[r2SCAN] rhombohedral Y₂Ni₇ (remark: the magnetic order is undecided): maximum local moment m_max = 0.48 μB, saturation magnetization = 0.16 T, spin polarization ratio at the Fermi energy (absolute value) = 41 %, E(lowest non-FM order) − E(FM) = 2 meV per magnetic atom [experiment: ordered moment = 0.06 μB (polycrystal, for Ni, 4 K, SQUID magnetisation at 50 kOe), saturation moment per atom = 0.06244 μB (3-layer polytype, polycrystal, 5 K, magnetisation to 9 T)]